Simulation summary

GdPtP (P-6m2, hexagonal)
functional: GGA-PBEsol
volume: 18.9 Å^3/atom

Fe₃InSn₂ (Cmmm, orthorhombic)
functional: HSE
remark: not the ground state
volume: 19.3 Å^3/atom

USn3 (Pm-3m)
functional: MACE-MPA-0 (machine-learned potential)
remark: not the ground state
volume: 25.2 Å^3/atom
expt.: volume = 24.38 Å³/atom (diffraction)

Cs₂MgSnTe₄ (I-42m, tetragonal)
functional: GGA-PBEsol
volume: 37.9 Å^3/atom

Na2TiF6 (P-31m)
functional: HSE
volume: 13.1 Å^3/atom
expt.: Na2TiF6 (P-3m1): volume = 13.93 Å³/atom (diffraction)

SnGeTeS₃ (P1, triclinic)
functional: HSE
volume: 30.2 Å^3/atom

In₄AsP₃S₄ (Cm, monoclinic)
functional: MACE-MPA-0 (machine-learned potential)
volume: 21.8 Å^3/atom

YScCu2 (P4/mmm)
functional: PET-OMat-S (machine-learned potential)
volume: 19.0 Å^3/atom

NaAcPb₂S₄ (I-4m2, tetragonal)
functional: HSE
volume: 26.7 Å^3/atom

Sc5ZrRh4 (P4/mmm)
functional: GGA-PBEsol
volume: 17.4 Å^3/atom

YbPd₂Pt (P4/mmm, tetragonal)
functional: PET-OMat-S (machine-learned potential)
volume: 17.0 Å^3/atom

Na3BaCa2Sb2Bi (Amm2)
functional: PET-OMAD-S+D3(BJ) (machine-learned potential)
volume: 28.6 Å^3/atom

Ca₃SiO (Pm-3m, cubic)
functional: r²SCAN
volume: 20.9 Å^3/atom
expt.: Ca3SiO (Pnma): volume = 20.98 Å³/atom (diffraction)

Pt₄Ag (C2/m, monoclinic)
functional: HISS
volume: 15.4 Å^3/atom

wurtzite-derived Zn₂PN₃
functional: GGA-PBEsol
volume: 10.4 Å^3/atom

RbMnVBr₆ (P312, trigonal)
functional: PET-OMat-S (machine-learned potential)
volume: 34.9 Å^3/atom